Computed values

tetragonal ordered Si0.1Ge0.9 in I-4m2 | GFN1-xTB (tight binding) | average volume per atom: 24.1 Å³/atom
cuprite (Cu2O), +2% (110) biaxial strain | PBEsol+U | average volume per atom: 12.4 Å³/atom; vs observed: unstrained Cu2O (Pn-3m): volume = 12.97 Å³/atom (diffraction)
Ti6Mn3TlCd2 in Cmmm | r2SCAN meta-GGA | average volume per atom: 15.9 Å³/atom
BaCdCu2P2 in P-3m1, on the lattice of BaMgCu2P2 | HSE06 hybrid DFT | min. optical phonon freq. at Γ (imag. as negative): 85.20 cm⁻¹
orthorhombic LaAuOS in Cmme | HSE06 hybrid DFT | theoretical Eg^dir: 1.707 eV
In4Se3S in R3m, -1% biaxial strain in the (0001) plane | r2SCAN+D3(BJ) | energy difference ΔE with respect to the unstrained lattice: 1.609 meV atom⁻¹ | mean in-plane stress σ∥ (positive = tensile): -0.916 GPa
rhombohedral cadmium hafnium nitride CdHfN2 in R-3m | GGA-PBEsol | average volume per atom: 12.5 Å³/atom
monoclinic Pt2P3N in P21, [010] axis strained uniaxially by -3% | MACE-MPA-0 (machine-learned potential) | energy difference ΔE with respect to the unstrained lattice: 8.178 meV atom⁻¹ | uniaxial stress (tension positive): -6.140 GPa
cubic magnesium yttrium oxide MgY3O in Pm-3m | r2SCAN meta-GGA | near-Fermi-level density of states (DOS, window half-width ≈ 0.2 eV): 0.470 states/eV per atom
hexagonal potassium lanthanum sulfide KLaS2 in P63/mmc | r2SCAN meta-GGA (remark: without LO-TO splitting) | highest phonon wavenumber at q = 0 (without LO–TO splitting): 274 cm⁻¹
tetragonal Sr2Mn2OTe2F2 in I4/mmm | LDA+U | maximum spin magnetic moment on a single atom: 4.480 Bohr magnetons
rhombohedral potassium silver bismuth phosphide K3Ag3BiP in R3m | r2SCAN meta-GGA | mass density: 4.811 g/cc | average nearest-neighbour interatomic distance: 2.909 Å | unit-cell parameter a: 6.082 Å | cell parameter along the c axis: 22.01 Å | mean Bi–neighbor distance (3 nearest neighbors): 2.792 Å | mean P–neighbor distance (3 nearest neighbors): 2.466 Å